Simulation summary

DFT (r2SCAN) predicts that Co$_{2}$PtAl$_{5}$ in I4/mmm, no. 139 has a heat of formation of -0.52 eV atom⁻¹. r²SCAN+D3(BJ) gives InAl5P6 in C222 a heat of formation of -0.66 eV atom⁻¹. DFT (PBEsol) predicts that CrNb$_{2}$Ti$_{2}$N$_{5}$ in R3m, no. 160 has a heat of formation of -1.34 eV atom⁻¹. SCAN predicts that NbRb$_{3}$CO$_{8}$ in Cm, no. 8 (remark: doubtful: it includes the strain energy of another functional's geometry) has a heat of formation of -1.87 eV atom⁻¹. DFT (PBEsol) gives NiZn$_{2}$O$_{3}$ in P-3m1, no. 164 a heat of formation of -1.12 eV atom⁻¹. DFT (LDA) predicts that RuZr$_{2}$Si$_{3}$ in P6$_{3}$/mmc, no. 194 (remark: doubtful: it includes the strain energy of another functional's geometry) has a heat of formation of -0.83 eV atom⁻¹. PET-OMat-S (machine-learned potential) gives Ga$_{4}$In$_{3}$P$_{3}$As$_{4}$ in R3m, no. 160 a heat of formation of -0.27 eV atom⁻¹. TM predicts that CdAg$_{2}$SiSe$_{2}$Te$_{2}$ in Cm, no. 8 (remark: doubtful: it includes the strain energy of another functional's geometry) has a heat of formation of -0.15 eV atom⁻¹. r²SCAN+rVV10 predicts that Sc3RhGaAl2SnGe in Ima2 (remark: doubtful: it includes the strain energy of another functional's geometry) has a heat of formation of -0.84 eV atom⁻¹. DFT (r2SCAN) predicts that NiRb$_{2}$H$_{4}$ in I4/mmm, no. 139 has a heat of formation of -0.24 eV atom⁻¹. PET-OMat-S (machine-learned potential) gives Ba6AlPbSb in P-6 a heat of formation of -0.49 eV atom⁻¹. MS1 gives C$_{3}$H$_{6}$CrN$_{2}$O$_{6}$ in P2$_{1}$/m, no. 11 (remark: doubtful: it includes the strain energy of another functional's geometry) a heat of formation of -0.45 eV atom⁻¹. DFT (PBEsol) gives Pd$_{5}$Os$_{4}$ in I4/mmm, no. 139 a heat of formation of 0.19 eV atom⁻¹. DFT (PBEsol) predicts that Sn$_{3}$Fe$_{13}$ in Pm-3m, no. 221 has a heat of formation of 0.03 eV atom⁻¹. DFT (PBEsol) predicts that Al$_{3}$Ga$_{2}$InAs$_{6}$ in P3m1, no. 156 has a heat of formation of -0.33 eV atom⁻¹. PBEsol+D3 predicts that AlIn$_{4}$CuTe$_{8}$ in P-42m, no. 111 (remark: doubtful: it includes the strain energy of another functional's geometry) has a heat of formation of -0.24 eV atom⁻¹. rev-vdW-DF2 predicts that Sn$_{2}$TaS$_{4}$Se$_{2}$ in P3m1, no. 156 has a heat of formation of -0.41 eV atom⁻¹. PET-MAD-S 1.6 (machine-learned potential) predicts that Au$_{4}$SrSb$_{2}$ in R-3m, no. 166 has a heat of formation of -0.34 eV atom⁻¹. DFT (PBEsol) gives La$_{2}$SbS in Imma, no. 74 a heat of formation of -1.68 eV atom⁻¹. hybrid DFT (HSE06) gives NiPd$_{4}$Mn in P-1, no. 2 (remark: doubtful: it includes the strain energy of another functional's geometry) a heat of formation of -0.37 eV atom⁻¹. SevenNet-0+D3(BJ) (machine-learned potential) gives C6H8N2 in P21/c a heat of formation of -0.16 eV atom⁻¹. DFT (r2SCAN) gives In$_{3}$Cu$_{8}$Ag in R3m, no. 160 a heat of formation of -0.01 eV atom⁻¹. DFT (r2SCAN) gives U3Si in I4/mmm a heat of formation of -0.24 eV atom⁻¹. Experiment gives U3Si (I4/mcm) a formation enthalpy of -100 kJ/mol (fluorine bomb calorimetry). MACE-MPA-0 (machine-learned potential) gives PrScOS2 in P4/nmm a heat of formation of -2.44 eV atom⁻¹. DFT (PBEsol) predicts that Y$_{3}$GeC in Pm-3m, no. 221 has a heat of formation of -0.61 eV atom⁻¹. DFT (r2SCAN) predicts that EuCuTeF in P4/nmm has a heat of formation of -2.07 eV atom⁻¹. SevenNet-l3i5 (machine-learned potential) predicts that AgPd$_{8}$ in I4/mmm, no. 139 has a heat of formation of -0.01 eV atom⁻¹. BEEF-vdW predicts that ordered ZrSSe$_{0.5}$Te$_{0.5}$ in P2$_{1}$/m, no. 11 (remark: doubtful: it includes the strain energy of another functional's geometry) has a heat of formation of -1.34 eV atom⁻¹. MS-B86bl gives Mg2Pt9Au in P4/mmm a heat of formation of -0.39 eV atom⁻¹. revTPSS gives Ga$_{4}$Al$_{3}$N$_{4}$As$_{3}$ in Imm2, no. 44 (remark: doubtful: it includes the strain energy of another functional's geometry) a heat of formation of -0.31 eV atom⁻¹. DFT (PBEsol) gives VMgSbO$_{6}$ in Cm, no. 8 a heat of formation of -2.08 eV atom⁻¹. SCAN+rVV10 gives Cd2MgSe3 in Immm a heat of formation of -0.85 eV atom⁻¹.